First-principles data

Task: estimate the GGA-PBEsol result for ordered Ge₀.₅Si₂.₅N₄ (space group R-3m) (-1% isotropic strain within the (0001) plane).
Answer: energy relative to the unstrained cell 4.354 meV/atom and mean in-plane stress, positive in tension -8.008 GPa

Task: estimate the GGA-PBE result for ordered Ta₀.₅Nb₀.₅N (space group P-6m2).
Answer: lattice constant a 2.956 Å, lattice constant c 5.783 Å, density 11.45 g/cm³ and mean distance to the nearest neighbour 2.235 Å

Q: What does GGA-PBEsol give for Hf₃SiO₈ (space group Cmmm) (Pmmn site ordering)?
A: The volume is 11.1 Å³/atom.

Q: What does HSEsol give for Cs4PbCl6 (space group R-3c) (-2.4% biaxial strain in the (11-20) plane, other dimensions held)?
A: The computed band gap is 5.12 eV.
When unstrained Cs4PbCl6 (R-3c) is measured, the optical gap is 4.37 eV (optical absorption).

Q: What does rSCAN give for BaAlGa (space group P-6m2)?
A: The density of states within about 0.2 eV of the Fermi level is 0.600 states/eV per atom and the mean Fermi velocity is 3.402 10⁵ m/s.

Task: estimate the LDA result for PtPdTe₄ (space group P2₁/c) (-1.2% uniaxial deformation along [001]).
Answer: volume 23.8 Å³/atom

Q: What does PET-OMat-S+D3(BJ) (machine-learned potential) give for TiO₂ (space group P4₂/nmc)?
A: The volume is 9.9 Å³/atom.
In the lab, TiO2 (P42/mnm) shows a volume of 10.39 Å³/atom (diffraction).

Q: What does r²SCANh give for LiAlS₂ (space group R3m) (keeping the LiAlSe₂ lattice)?
A: The computed band gap is 2.38 eV.